Na2CoGe2O6 (space group Fdd2) by r2SCAN -> largest on-site spin moment 2.630 μ_B
HfZrS2Se2 (space group Pm), +2.4% uniaxial strain along [010] by LDA -> average volume per atom 22 Å³ per atom
B2 AuCd by LDA -> ΔH_f -0.2 eV/atom; vs observed: formation enthalpy = -37.8 kJ/mol
Mg2GaVP4 (space group I-4), +2% biaxial strain in the (100) plane, other dimensions held by r2SCAN -> average nearest-neighbor distance ⟨d_NN⟩ 2.374 Å, distance from magnesium to the closest atom in its first coordination shell 2.597 Å, maximum first-shell bond length around magnesium 2.607 Å
hexagonal WAl (space group P6̄m2) by LDA (VWN) -> density of states within about 0.2 eV of the Fermi energy 0.621 states/eV per atom, avg. Fermi velocity v_F 6.276 10⁵ m/s
orthorhombic Ba₃Mg₂Hf₃Bi₁₀ (space group Amm2) by r²SCAN+rVV10 (remark: doubtful: it includes the strain energy of another functional's geometry) -> ΔH_f -0.3 eV/atom
HfSnSi2O8 (space group I-4m2) by SevenNet-l3i5 (machine-learned potential) -> C44 84.10 GPa
monoclinic Zn₂ScAl₃O₈ (space group Cm) by PBE -> crystal density 4.326 g/cc, average nearest-neighbor distance ⟨d_NN⟩ 1.915 Å, unit cell dimension a 17.08 Å, b 3.166 Å, c 5.496 Å, lattice angle β of the conventional cell 96.36 °